Simulation summary

Calculations on the (2 1 0) rock-salt CrN surface with r²SCAN yield an E_surf of 2.46 J/m2.
Calculations on the (0 1 0) ordered BeSn0.5Ge0.5P2 surface (P2221, orthorhombic) (slab: large) with the study of adsorption in HSE06 (starting from r²SCAN+rVV10's structures) yield an energy of adsorption of CO from the Heyd–Scuseria–Ernzerhof (HSE06) functional of -0.47 eV.
With r²SCAN, we obtain for the (11-20) V4Mn2CoSi surface (R-3m, rhombohedral) a work function Φ of 4.42 eV.
With r²SCAN+D4, we obtain for the (1 0 0) BiCdO2Br surface (Amm2, orthorhombic) an E_surf of 0.64 J/m2.
With r²SCAN, we obtain for ZrNbN2 (P4/nmm, tetragonal) a V/N of 11.4 Å³ per atom.
With r²SCAN, we obtain for KAu3Ga4 (P4/mmm, tetragonal) a shear modulus of 15 GPa and a Young's modulus of 43 GPa.
Calculations on YIrCuIn (F-43m) with r²SCAN yield a volumetric mass density of 10.41 g cm⁻³, an energy above the lowest-energy combination of other phases of 172 meV/atom, an E_coh of 4.81 eV/atom and a total density of states (TDOS) at EF of 0.58 per eV per atom.
Calculations on the (1 0 0) C15 HfMo2 surface with r²SCAN yield a work function Φ of 3.79 eV.
Calculations on NiV2O6 (Pmma, orthorhombic) with HSE06 yield a calculated bandgap of 3.22 eV.
With r²SCAN, we obtain for NiHf(BO3)2 (R-3, rhombohedral) a volumetric mass density of 6.12 g cm⁻³, an energy above the lowest-energy combination of other phases of 4 meV/atom and an E_coh of 6.71 eV/atom.
With HSE06, we obtain for Ba2TiO4 (I4/mmm) a V/N of 15.2 Å³ per atom. Experiment gives Ba2TiO4 (P21/c) a volume of 17.61 Å³/atom (diffraction).
With r²SCAN, we obtain for CsMg4B3N6 (C2/m, monoclinic) a shear modulus of 26 GPa and a Young's modulus of 71 GPa.
With r²SCAN+rVV10, we obtain for NaLiSc2Te4 (P3m1) a total magnetic moment per atom of 0.00 μB/atom.
Calculations on the (1 1 0) NbFeSi2 surface (Pbam, orthorhombic) with r²SCAN yield an E_surf of 2.07 J/m2.
Calculations on LaTi3NbN5 (Pmmn, orthorhombic) with PBEsol yield a total magnetic moment per atom of 0.00 μB/atom.
With learned potential, on a structure that it relaxed and DFT didn't, we obtain for the (10-10) MnGe surface (P63/mmc, hexagonal) (slab: large) a ΔE_O* (MLFF energy and relaxation, not DFT-relaxed) of 0.63 eV.